## In3Ga [Fm-3m]
DFT (LDA) results
remark: doubtful: the k-mesh, or the interpolation on it, may be too coarse
DOS near E<sub>F</sub> (about ±0.2 eV): 0.465 states/eV per atom
⟨v<sub>F</sub>⟩: 9.354 10⁵ m/s

## CsCl-type AgZn, (001) biaxial strain, ε = -2.25%
DFT (PBE) results
DOS near E<sub>F</sub> (about ±0.2 eV): 0.244 states/eV per atom
⟨v<sub>F</sub>⟩: 14.65 10⁵ m/s
average in-plane stress (tensile positive): -0.838 GPa

## Ti<sub>2</sub>Nb<sub>3</sub>N<sub>5</sub> [P-6m2]
DFT (r2SCAN) results
DOS near E<sub>F</sub> (about ±0.2 eV): 0.487 states/eV per atom

## PtPd2NiSi4 [Pm], -0.75% biaxial strain in the (001) plane
DFT (r2SCAN) results
DOS near E<sub>F</sub> (about ±0.2 eV): 0.285 states/eV per atom

## Ge2ZrNbO6 [Pmm2]
DFT (r2SCAN) results
DOS near E<sub>F</sub> (about ±0.2 eV): 0.217 states/eV per atom

## Pt<sub>2</sub>La [Fd-3m], at the lattice parameters of Mg<sub>2</sub>La
DFT (r2SCAN) results
remark: doubtful
DOS near E<sub>F</sub> (about ±0.2 eV): 0.512 states/eV per atom

## HgMnSSe [R3m], at the lattice parameters of CdMnSSe
DFT (PBEsol) results
DOS near E<sub>F</sub> (about ±0.2 eV): 0.472 states/eV per atom
⟨v<sub>F</sub>⟩: 5.118 10⁵ m/s
spin polarisation in the vicinity of the Fermi level: 22.94 %
maximum local spin moment: 3.484 μ_B

## Au<sub>2</sub>Sn [P6<sub>3</sub>/mmc]
DFT (PBEsol) results
DOS near E<sub>F</sub> (about ±0.2 eV): 0.348 states/eV per atom

## sudburyite (PdSb) [P63/mmc], +3% biaxial strain in the (10-10) plane
revTPSS results
DOS near E<sub>F</sub> (about ±0.2 eV): 0.456 states/eV per atom
average in-plane stress (tensile positive): 3.239 GPa

## Ti<sub>7</sub>V [P-6m2], (0001) biaxial strain, ε = -1%
DFT (PBEsol) results
DOS near E<sub>F</sub> (about ±0.2 eV): 1.333 states/eV per atom
energy relative to the unstrained structure: 2.540 meV atom⁻¹
average in-plane stress (tensile positive): -1.855 GPa

## Sb<sub>2</sub>TiFeO<sub>6</sub> [Pmm2]
DFT (r2SCAN) results
remark: not the ground state
DOS near E<sub>F</sub> (about ±0.2 eV): 0.121 states/eV per atom
spin polarisation in the vicinity of the Fermi level: -82.73 %
maximum local spin moment: 3.576 μ_B

## Pd<sub>2</sub>SnGe [Pmn2<sub>1</sub>], uniaxial strain ε = -2% along [100]
revPBE results
DOS near E<sub>F</sub> (about ±0.2 eV): 0.249 states/eV per atom

## TiNbO<sub>4</sub> [I-4m2], (001) biaxial strain, ε = +0.8%
DFT (PBEsol) results
DOS near E<sub>F</sub> (about ±0.2 eV): 0.603 states/eV per atom
spin polarisation in the vicinity of the Fermi level: 63.73 %
maximum local spin moment: 0.336 μ_B

## rutile ruthenium oxide, +2.4% biaxial (001) strain at constant perpendicular cell length
DFT (PBEsol) results
DOS near E<sub>F</sub> (about ±0.2 eV): 0.639 states/eV per atom
energy relative to the unstrained structure: 19.78 meV atom⁻¹
average in-plane stress (tensile positive): 12.42 GPa

## α′-Ag<sub>3</sub>In [Pm-3m], at a pressure of 10 GPa
DFT (PBE) results
remark: doubtful
DOS near E<sub>F</sub> (about ±0.2 eV): 0.286 states/eV per atom

## Sn<sub>5</sub>C<sub>3</sub> [P-43m]
DFT (LDA) results
DOS near E<sub>F</sub> (about ±0.2 eV): 0.230 states/eV per atom

## RuPd<sub>2</sub>Ni<sub>3</sub>Si<sub>3</sub> [Amm2], (001) biaxial strain, ε = +1.5%
DFT (PBEsol) results
DOS near E<sub>F</sub> (about ±0.2 eV): 0.498 states/eV per atom
energy relative to the unstrained structure: 4.548 meV atom⁻¹
average in-plane stress (tensile positive): 3.945 GPa

## fcc gold
PW91 results
DOS near E<sub>F</sub> (about ±0.2 eV): 0.292 states/eV per atom
⟨v<sub>F</sub>⟩: 13.31 10⁵ m/s

## Ti3Zn [Pmm2], +0.75% biaxial strain in the (001) plane
DFT (PBEsol) results
DOS near E<sub>F</sub> (about ±0.2 eV): 1.039 states/eV per atom
⟨v<sub>F</sub>⟩: 1.490 10⁵ m/s
energy relative to the unstrained structure: 0.498 meV atom⁻¹
average in-plane stress (tensile positive): 1.463 GPa

## orthorhombic SrCuO<sub>2</sub>
DFT (LDA) results
DOS near E<sub>F</sub> (about ±0.2 eV): 0.166 states/eV per atom

## La2Ti3AuSi4 [P-4m2], on the lattice of La2Mn3AuSi4
DFT (LDA) results
remark: doubtful
DOS near E<sub>F</sub> (about ±0.2 eV): 0.804 states/eV per atom

## layered perovskite Sr2MoO4 [I4/mmm], -1.5% biaxial strain in the (001) plane
vdW-DF results
DOS near E<sub>F</sub> (about ±0.2 eV): 0.291 states/eV per atom

## scandium monotelluride [P6<sub>3</sub>/mmc], uniaxial strain ε = +3% along [0001]
DFT (r2SCAN) results
remark: doubtful: the average over energy may be far from the value at the Fermi level itself, and can even change the other way
DOS near E<sub>F</sub> (about ±0.2 eV): 0.641 states/eV per atom

## Li<sub>2</sub>ScTaS<sub>4</sub> [P2/m]
DFT (PBE) results
DOS near E<sub>F</sub> (about ±0.2 eV): 0.361 states/eV per atom

## GeTeSe4 [Cmmm], at 1.5 GPa
DFT (PBE) results
DOS near E<sub>F</sub> (about ±0.2 eV): 0.607 states/eV per atom

## B11 ZrAg [P4/nmm], -1.5% biaxial strain in the (100) plane, other dimensions held
r²SCAN+rVV10 results
DOS near E<sub>F</sub> (about ±0.2 eV): 0.526 states/eV per atom
⟨v<sub>F</sub>⟩: 5.139 10⁵ m/s

## high-temperature hexagonal CsCuCl3 [P63/mmc]
DFT (PBE) results
DOS near E<sub>F</sub> (about ±0.2 eV): 0.817 states/eV per atom
spin polarisation in the vicinity of the Fermi level: -98.50 %
maximum local spin moment: 0.531 μ_B
experimental value: CsCuCl3 (hexagonal, P6122): ordered moment = 0.58 μB (for Cu, 4.2 K)

## MoGe [P2<sub>1</sub>3], (001) biaxial strain, ε = +1%
DFT (PBE) results
DOS near E<sub>F</sub> (about ±0.2 eV): 0.770 states/eV per atom
energy relative to the unstrained structure: 3.646 meV atom⁻¹
average in-plane stress (tensile positive): 3.686 GPa

## cubic LaFeO3 [Pm-3m]
LAK results
DOS near E<sub>F</sub> (about ±0.2 eV): 0.194 states/eV per atom
spin polarisation in the vicinity of the Fermi level: -11.07 %
maximum local spin moment: 4.143 μ_B
experimental value: LaFeO3 (orthorhombic perovskite, Pnma): ordered moment = 4.6 μB (for Fe)

## Al3B5C [Amm2]
r²SCAN+D3(BJ) results
DOS near E<sub>F</sub> (about ±0.2 eV): 0.161 states/eV per atom

## TaWCrC [P-3m1], uniaxial strain ε = -2.4% along [0001]
DFT (PBEsol) results
DOS near E<sub>F</sub> (about ±0.2 eV): 0.755 states/eV per atom

## Pd<sub>2</sub>AuIn [Fm-3m]
DFT (PBE) results
DOS near E<sub>F</sub> (about ±0.2 eV): 0.368 states/eV per atom
⟨v<sub>F</sub>⟩: 9.256 10⁵ m/s